DFT-PBE predicts that Sr2RuTiO6 [I4/m] has a density of states at the Fermi level of 0.213 states/eV per atom, a spin polarisation near the Fermi level of -94.67 % and a largest spin moment on one atom of 1.354 μB.
DFT-PBEsol predicts that VWSb2 [P-3m1, trigonal] has a density of states at the Fermi level of 0.972 states/eV per atom, a mean Fermi velocity of 2.611 10⁵ m/s, a spin polarisation near the Fermi level of -39.78 % and a largest spin moment on one atom of 1.512 μB.
DFT-PBE gives SrHfBi2Sb4 [P4/mmm] (+2% biaxial strain in the (001) plane) (remark: doubtful) a density of states at the Fermi level of 0.568 states/eV per atom.
DFT (LDA) predicts that CsRbFe4As4 [Cmmm] (-3.6% biaxial strain in the (100) plane) has a density of states at the Fermi level of 0.882 states/eV per atom, a spin polarisation near the Fermi level of -71.01 % and a largest spin moment on one atom of 0.989 μB.
GFN1-xTB (tight binding) predicts that Si4Ge3C [P-43m, cubic] (uniaxially strained by -1.5% along [111]) has a density of states at the Fermi level of 0.103 states/eV per atom, an energy relative to the unstrained cell of 2.048 meV/atom and a uniaxial stress, positive in tension of -2.205 GPa.
DFT-r2SCAN predicts that hR6-calcium disilicide has a density of states at the Fermi level of 0.160 states/eV per atom.
DFT-PBE gives ZrPbS [P4/nmm, tetragonal] ((001) biaxial strain, ε = -3%) a density of states at the Fermi level of 0.405 states/eV per atom and a mean in-plane stress, positive in tension of -6.679 GPa.
DFT-PBEsol gives a two-dimensional structure of tantalum disulphide (TaS2) a density of states at the Fermi level of 0.471 states/eV per atom and a mean in-plane Young's modulus of the sheet of 101.5 N/m.
DFT-PBEsol gives ordered Zr0.5Ti0.5Si2 [Amm2, orthorhombic] (uniaxially strained by +0.5% along [010]) a density of states at the Fermi level of 0.200 states/eV per atom, an energy relative to the unstrained cell of 0.252 meV/atom and a uniaxial stress, positive in tension of 1.064 GPa.
WC predicts that layered LiTiO2 (uniaxially strained by +1.6% along [1-100]) has a density of states at the Fermi level of 0.397 states/eV per atom and a mean Fermi velocity of 4.304 10⁵ m/s.
DFT-PBE predicts that ScCd4 [I4/m, tetragonal] (uniaxially strained by -1% along [001]) has a density of states at the Fermi level of 0.523 states/eV per atom.
DFT-PBE gives fcc nickel a density of states at the Fermi level of 1.613 states/eV per atom, a mean Fermi velocity of 2.975 10⁵ m/s, a spin polarisation near the Fermi level of -79.43 % and a largest spin moment on one atom of 0.648 μB. In experiments on it, the ordered moment is 0.62 μB (for Ni, neutron scattering).
DFT-PBE predicts that CoPtPdZn [Pmm2, orthorhombic] has a density of states at the Fermi level of 0.865 states/eV per atom, a mean Fermi velocity of 2.789 10⁵ m/s, a spin polarisation near the Fermi level of -70.44 % and a largest spin moment on one atom of 1.984 μB.
DFT (LDA) gives ZrCo2 [Fd-3m, cubic] (lattice parameters set to TiCo2 values) a density of states at the Fermi level of 1.070 states/eV per atom.
rVV10 gives Ge2InGaTe5 [P3m1, trigonal] (under 3 GPa) a density of states at the Fermi level of 0.381 states/eV per atom.
LDA (VWN) predicts that VS2 [P-3m1] has a density of states at the Fermi level of 0.678 states/eV per atom and a mean Fermi velocity of 3.599 10⁵ m/s.
DFT-r2SCAN gives Ti2Fe4SnC [P4/mmm, tetragonal] a density of states at the Fermi level of 0.097 states/eV per atom.
DFT-PBEsol gives rock-salt ScAs [Fm-3m] a density of states at the Fermi level of 0.135 states/eV per atom, a shear modulus (Hill average) of 56.61 GPa, a Young's modulus (Hill average) of 141.2 GPa, an elastic constant C11 of 214.3 GPa, an elastic constant C12 of 32.20 GPa and an elastic constant C44 of 40.78 GPa.
DFT-PBEsol gives WNbMo2 [Fm-3m, cubic] (remark: doubtful) a density of states at the Fermi level of 0.450 states/eV per atom and a mean Fermi velocity of 7.497 10⁵ m/s.
DFT-PBE predicts that AgCuAl2 [P2/m, monoclinic] (ε_biax = +2.4% in the (001) plane, all other strains zero) has a density of states at the Fermi level of 0.328 states/eV per atom, a mean Fermi velocity of 9.200 10⁵ m/s, an energy relative to the unstrained cell of 11.15 meV/atom and a mean in-plane stress, positive in tension of 4.434 GPa.
rev-vdW-DF2 predicts that TiMoTe4 [P-6m2, hexagonal] (under 6 GPa) has a density of states at the Fermi level of 0.359 states/eV per atom.
DFT-PBE predicts that AgIn2N [P4/mmm] has a density of states at the Fermi level of 0.389 states/eV per atom and a mean Fermi velocity of 3.815 10⁵ m/s.
DFT-PBE gives Li2PdIn [F-43m, cubic] (lattice parameters set to Li2PdAl values) a density of states at the Fermi level of 0.342 states/eV per atom and a mean Fermi velocity of 9.419 10⁵ m/s.
DFT-PBE gives strontium digallide (SrGa2) [P6/mmm, hexagonal] a density of states at the Fermi level of 0.419 states/eV per atom and a mean Fermi velocity of 5.863 10⁵ m/s.